compound; space group; case; functional; remark; heat of formation [eV atom⁻¹]; expt.
WSn3Se8; P-3m1; -; PET-OMat-S (machine-learned potential); doubtful: it includes the strain energy of another functional's geometry; -0.3; -
Ga2NAs; Cm; -; PET-MAD-S 1.6 (machine-learned potential); -; -0.3; -
Ti3HfCN3; Amm2; -; DFT-LDA; doubtful: it includes the strain energy of another functional's geometry; -1.9; -
PbSrHfTiO6; F-43m; -; DFT-LDA; -; -3.2; -
fluorite-type silicon(IV) oxide; Fm-3m; -; DFT (PBE); -; -1.5; SiO2 (cristobalite): formation enthalpy -909.5 kJ/mol (298 K)
InPb2BiO6; Fm-3m; -; DFT (PBEsol); doubtful: it includes the strain energy of another functional's geometry; -1.1; -
WPb2; P6222; -; DFT (PBEsol); doubtful: it includes the strain energy of another functional's geometry; 1.1; -
RuWO5; Amm2; -; DFT (PBE); doubtful: it includes the strain energy of another functional's geometry; -1.6; -
In2GaAl2As5; R3m; -; DFT-LDA; doubtful: it includes the strain energy of another functional's geometry; -0.3; -
Sr2CaTi2O7; I4mm; -; vdW-DF-cx; doubtful: it includes the strain energy of another functional's geometry; -3.5; -
Ga2SeTe2; -; sheet; DFT (PBE); -; -0.2; -
AlVSe4; I-4; -; PET-OMAD-S+D3(BJ) (machine-learned potential); -; -0.4; -
Sn3Ge3SeS2Te3; Cm; -; rev-vdW-DF2; doubtful: it includes the strain energy of another functional's geometry; -0.3; -
CaTiO3; Amm2; -; AM05; -; -3.3; CaTiO3 (Pnma): formation enthalpy -1661 kJ/mol (298 K, Kubaschewski's thermochemical tables)
InGaAsSb; Pmm2; -; PW91; doubtful: it includes the strain energy of another functional's geometry; -0.2; -
Nb3Ge; Pm-3m; -; PET-MAD-S 1.6 (machine-learned potential); -; -0.2; -
Bi2AlRuO6; R3; -; rSCAN; doubtful: it includes the strain energy of another functional's geometry; -1.7; -
La2YAlO6; R-3; -; DFT (PBE); -; -3.3; -
Hf2PtNiSi2; P21/m; -; DFT (PBEsol); -; -1.1; -
Lu2CoIn3; P63/mmc; -; DFT (PBEsol); -; -0.3; -
MnHg2S3; I-4m2; -; DFT (PBE); doubtful: it includes the strain energy of another functional's geometry; -0.4; -
LaY3Co4Si4; P4mm; -; DFT (PBE); -; -0.7; -
ordered CaBr0.5I1.5; P3m1; -; PBE+D3(BJ); -; -2.0; -
K6TaNbSe8; R3; -; DFT (PBE); -; -1.1; -
VTa2NbS8; Pmmm; -; r2SCAN meta-GGA; doubtful: it includes the strain energy of another functional's geometry; -1.0; -
cubic Sr2NiWO6; Fm-3m; -; AM05; doubtful: it includes the strain energy of another functional's geometry; -2.4; -
Ge3TiO8; C2/m; -; SevenNet-l3i5+D3(BJ) (machine-learned potential); -; -2.0; -
ZrNb3WC5; R3m; -; PET-MAD-S 1.6 (machine-learned potential); -; -0.6; -
Ba2ZrSnO6; P4/mmm; -; r2SCAN meta-GGA; doubtful: it includes the strain energy of another functional's geometry; -3.1; -
half-Heusler MgCuSn; -; -; SCAN; -; -0.3; -
FeCoNi2; C2/m; -; DFT (PBE); -; 0.0; -
HfCoCuAl; Pmm2; -; DFT (PBEsol); -; -0.2; -